We ran DFT-PBEsol on VCu3 (space group I4/mmm) (on the lattice of VNi3) and found that its Drude plasma energy (along c) is 2.682 eV, its resistivity times mean free path, ρλ (mean over directions) is 9.948 10⁻¹⁶ Ω m², its resistivity times mean free path, ρλ (in the basal plane) is 8.525 10⁻¹⁶ Ω m² and its resistivity times mean free path, ρλ (along c) is 14.93 10⁻¹⁶ Ω m².
When In2Sb2S3Se3 (space group R3m) (+1% biaxial strain in the (0001) plane) is calculated with HSE06+D3(BJ), the calculated smallest direct gap is 1.347 eV, the energy relative to the unstrained cell is 1.770 meV/atom and the mean in-plane stress, positive in tension is 1.196 GPa.
We ran HISS+SOC on YAlOSe2 (space group P4/nmm) and found that its calculated band gap is 2.4 eV.
We ran DFT-r2SCAN on Cd4HgS5 (space group I-4m2) and found that its calculated band gap is 1.1 eV.
When SnGe2S5Te (space group P1) is calculated with r²SCAN+D3(BJ) (remark: doubtful), the mean electron effective mass is 0.38 m_e.
When Ti2NbSn (space group Cmcm) is calculated with PET-OMat-S (machine-learned potential), the formation energy is -0.3 eV/atom.
We ran PET-OMAD-S (machine-learned potential) on Li2Be2PSb (space group P4mm) and found that its bulk modulus is 53 GPa.
We ran PET-OMat-S (machine-learned potential) on Zr8Co2NiPt (space group P422) and found that its elastic constant C44 is 28.33 GPa, its Poisson's ratio (Hill average) is 0.413, its longitudinal speed of sound in a polycrystal is 4.247 km/s, its transverse speed of sound in a polycrystal is 1.637 km/s and its elastic Debye temperature is 207.2 K.
We ran DFT-PBEsol on Ti2AgAu5 (space group Cmmm) (remark: doubtful: the cell and its end members may not have kept one structure) and found that its energy of mixing from TiAu3 and TiAg3 in the I4/mmm structure is -30.82 meV/atom.
Measurements on unstrained BaTiO3 (R3m) find a volume of 12.84 Å³/atom (diffraction). When rhombohedral BaTiO3 (space group R3m) (-0.8% uniaxial strain along [1-100]) is calculated with rigid-ion Morse (force field), the volume is 13 Å³/atom.
We ran MS-PBEl on TaRhGe (space group F-43m) and found that its volume is 17 Å³/atom.
When ZnCdHgAsI3 (space group Pm) is calculated with PET-OMAD-S (machine-learned potential), the bulk modulus is 17 GPa.
When Pt3RhCu2Al6 (space group I4mm) (+2% biaxial strain in the (001) plane, other dimensions held) is calculated with PET-OMat-S (machine-learned potential) (remark: without LO-TO splitting), the highest zone-center phonon frequency is 317 cm-1.
We ran SG4 on FrRbS4 (space group C2/m) and found that its volume is 30 Å³/atom.
We ran DFT-PBEsol on Os4Al3Si (space group P4/mmm) and found that its formation energy is -0.4 eV/atom.
When SrLaAu2Ga2 (space group P-3m1) is calculated with DFT (LDA), the density of states within about 0.2 eV of the Fermi level is 0.829 states/eV per atom.
We ran PET-OMat-S (machine-learned potential) on Pt5Au (space group P2/m) and found that its highest zone-centre vibration of the computed cell is 179.9 cm⁻¹.
When Ca4Ga2Al (space group R-3m) is calculated with DFT-r2SCAN, the formation energy is -0.3 eV/atom.
We ran DFT (LDA) on Pt3O8 (space group R-3) and found that its density of states within about 0.4 eV of the Fermi level is 0.644 states/eV per atom.
When unstrained PtIn2 (Fm-3m) is measured, the volume is 21.48 Å³/atom (diffraction). We ran BLYP on damiaoite (PtIn2) (+1.2% biaxial strain in the (111) plane) and found that its volume is 24 Å³/atom.
When LaAuO (space group P4/nmm) is calculated with DFT-r2SCAN, the lattice constant a is 4.050 Å, the lattice constant c is 7.564 Å, the density is 9.421 g/cm³ and the mean distance to the nearest neighbour is 2.630 Å.
When TiHfPtSe6 (space group P312) is calculated with rVV10 (remark: doubtful: the gap is so narrow that the bands may be inverted), the hole mass (harmonic mean over directions) is 0.313 m_e.
We ran DFT-PBEsol on Ca2Sc2O5 (space group C2/m) and found that its formation energy is -3.3 eV/atom.
When Sr4S2BrCl3 (space group Cm) is calculated with PET-MAD-S 1.6 (machine-learned potential), the shear modulus (Hill average) is 12.39 GPa, the Young's modulus (Hill average) is 30.91 GPa, the Poisson's ratio (Hill average) is 0.247, the longitudinal speed of sound in a polycrystal is 3.390 km/s, the transverse speed of sound in a polycrystal is 1.965 km/s and the elastic Debye temperature is 206.5 K.
We ran DFT-r2SCAN on Ti4Pt4Ge3Si (space group Pmm2) and found that its lattice constant a is 4.189 Å, its lattice constant b is 8.383 Å, its lattice constant c is 5.928 Å, its density is 9.712 g/cm³ and its mean distance to the nearest neighbour is 2.545 Å.
We ran PET-OMAD-S (machine-learned potential) on Zr4C3P (space group Pm-3m) and found that its transverse speed of sound in a polycrystal is 4.363 km/s and its elastic Debye temperature is 597.7 K.
We ran PET-OMat-S (machine-learned potential) on NbNi5 (space group F-43m) (at 2 GPa) and found that its lowest optical phonon at the zone centre (negative if imaginary) is 75.95 cm⁻¹.
When ZrTi2O6 (space group Cm) (at 7.5 GPa) is calculated with DFT-HSE06, the calculated band gap is 4.8 eV.
We ran revTPSS on Ca2PdAu (space group Fm-3m) and found that its formation energy is -0.6 eV/atom.
When InGa3NAs3 (space group Pm) is calculated with SevenNet-0 (machine-learned potential) (remark: without LO-TO splitting), the highest zone-center phonon frequency is 420 cm-1.
When TiZrSnSe6 (space group R3) is calculated with optB86b-vdW (remark: doubtful: it includes the strain energy of another functional's geometry), the formation energy is -0.9 eV/atom.
We ran DFT (LDA) on Ba2IrZnN (space group P4/mmm) and found that its density of states within about 0.2 eV of the Fermi level is 0.456 states/eV per atom.